Calculated properties

Mn3PO4F3 (R3) by PBE+U => atomic volume 18 A^3/atom
La3ScO6 (Cm) by r2SCAN+rVV10 => atomic volume 16 A^3/atom
ZnBi (Pbca), ε_biax = +4.5% in the (001) plane by PET-MAD-S 1.6 (machine-learned potential) => atomic volume 28 A^3/atom [experiment: unstrained ZnBi (P63mc): volume = 33.44 Å³/atom (diffraction)]
IrCoAl2 (P4/mmm) by GGA-PBEsol => atomic volume 12 A^3/atom